compound; space group; system; theory; remark; result; experimental value
Ba3CaZn4Sn4; C2/m; -; r2SCAN; doubtful: it includes the strain energy of another functional's geometry; formation energy from the elements -0.59 eV/atom; -
SrGe2As2; R-3m; sheet, 3 layers; LDA; -; electron work function 4.13 eV; -
BaSrMgHgN; Pmmm; -; BEEF-vdW; -; atomic volume 27.3 A^3/atom; -
(100)-oriented Cd2Hg2ZnTe5 surface; I-4m2; d_slab = 9.1 Å; SevenNet-l3i5 (machine-learned potential); -; surface energy γ 0.13 J m-2; -
wurtzite-stannite MgCu2SiS4; -; Si-site Ge, on 1 of 4 sublattice sites; TASK; -; "theoretical largest energy gap near the Fermi level 2.108 eV; theoretical ε(lowest unoccupied) − ε(highest occupied) 2.108 eV"; undoped MgCu2SiS4 (Pmn21): band gap = 3.2 eV (powder, UV/Vis/NIR diffuse reflectance)
V5W3Sn; Imm2; -; PET-OMAD-S (machine-learned potential); -; atomic volume 14.7 A^3/atom; -
K2AuAgO4; Pm; Ag-site Hg, on 1 of 4 sublattice sites; BLYP+D3(BJ); doubtful: it includes the strain energy of another functional's geometry; substitution energy E_sub -0.25 eV; -
Cd2Ir2AlSn3; Cm; -; SOGGA; -; formation energy from the elements -0.26 eV/atom; -
Sc3S2; R-3m; (11-20) surface, 5.3 Å film; HISS; -; density of states within about 0.2 eV of the Fermi energy 0.678 states/eV per atom; -
(100)-oriented SrVCoP2 surface; I-4m2; d_slab = 5.7 Å; PBEsol; -; "mean nearest-neighbour distance 2.398 Å; z_max − z_min of the slab's atomic positions 4.362 Å; closest atom–atom distance 2.145 Å"; -
Ti5Nb5Si6; Cm; -; PBEsol; -; density of states within about 0.4 eV of the Fermi energy 0.787 states/eV per atom; -
GaAlAsSb; P3m1; Bi substituting for Sb (next to 4 Ga), 1 in 9; r2SCAN; -; substitution energy E_sub 0.58 eV; -
Magnéli phase Ti5O9; -; O-site C (site 8 of 9), on 1 of 18 sublattice sites; PBEsol+DMFT; -; "maximum PM-phase persistent d-shell moment 0.027 Bohr magnetons; largest instantaneous d-electron local moment 1.134 Bohr magnetons"; -
ordered Ga0.75Al0.25Sb; Amm2; -; PBEsol; -; "theoretical ε(lowest unoccupied) − ε(highest occupied) 0.162 eV; theoretical largest energy gap near the Fermi level 0.202 eV"; -
Na2PtI6; R-3; ultrathin sheet, N = 2 layers; r²SCAN+D3(BJ); -; E_vac − E_VBM 6.55 eV; -
Zr4GaC2P; P-6m2; Ga-site Sn, on 1 of 4 sublattice sites; BEEF-vdW; -; density of states within about 0.4 eV of the Fermi energy 0.390 states/eV per atom; -
SrMg5Zn2; Immm; neutral Mg vacancy (9-fold site), calculated in a cell of 24 atoms; HSE06; -; density of states within about 0.4 eV of the Fermi energy 0.415 states/eV per atom; -
Ti5Ta; P2/m; -; vdW-DF2; -; atomic volume 18.2 A^3/atom; -
Ta3B4; Immm; Nb substituting for Ta (12-fold site), 1 in 15; HISS; -; density of states within about 0.4 eV of the Fermi energy 0.220 states/eV per atom; -
CuNi5Ag6Al4; Fmm2; -; r²SCAN+rVV10; doubtful: it includes the strain energy of another functional's geometry; formation energy from the elements -0.05 eV/atom; -
Ga4AlP4Sb; Cm; -; PBEsol; doubtful; directional harmonic mean hole mass ⟨1/m_h*⟩⁻¹ 0.281 mₑ; -
(110)-oriented W2MoGe2Si4 surface; I4mm; d_slab = 6.9 Å; r²SCAN+SOC; -; density of states within about 0.2 eV of the Fermi energy 0.682 states/eV per atom; -
BaFeRhP2; I-4m2; neutral Ba vacancy, calculated in a cell of 25 atoms; r²SCAN+rVV10; -; density of states within about 0.4 eV of the Fermi energy 0.356 states/eV per atom; -
CdHg3Se3Te; R3m; -; r2SCAN; -; "elastic stiffness constant C44 11.60 GPa; ν_H 0.371; longitudinal sound velocity v_l (polycrystalline) 2.994 km s⁻¹; speed of sound (shear waves, polycrystal) 1.357 km s⁻¹; Debye temperature from elastic constants 145.1 K"; -